Computed values

With AM05, we obtain for W3Au in Fm-3m (remark: doubtful: the cell and its end members may not have kept one structure) a mixing energy relative to Au and W in the Im-3m structure of 553.1 meV atom⁻¹.
Calculations on orthorhombic SnSi2Ge3 in Imm2 with PBEsol yield an incompressibility of 71 GPa.
Calculations on cubic AuGa2 in Fm-3m with r2SCAN yield a mean atomic volume of 19.0 Å^3/atom. In the lab, AuGa2 (Fm-3m) shows a volume of 18.57 Å³/atom (diffraction).
With PET-MAD-S 1.6 (machine-learned potential), we obtain for trigonal cesium bismuth molybdate (CsBiMo2O8) in P-3m1 a mean atomic volume of 21.9 Å^3/atom.
Calculations on a neutral Se vacancy (site 3 of 3) in Zr4S2Se3Te3 in P3m1 (48-atom cell) with r2SCAN+rVV10 yield a calculated energy gap between occupied and unoccupied states of 0.000 eV.
Calculations on monoclinic IrPtSi2 in P21/m with PBE yield a N(E) within ~0.4 eV of EF of 0.170 states/eV per atom.
With SevenNet-l3i5 (machine-learned potential), we obtain for a (1 1 0)-oriented surface of orthorhombic lithium metagermanate (Li2GeO3) in Cmc21 (14.3 Å film) a γ_surf of 0.87 J/m2.
With PBEsol+D3, we obtain for Si substituting for N (next to 3 Al and 1 In) in InAlN2 in Cm (under +1% of biaxial strain in the (10-10) plane (on the ordered crystal's own axes), 1 in 16) a total spin moment ms of the cell of 1 μB and a largest local spin magnetic moment μ_spin of 0.346 μB.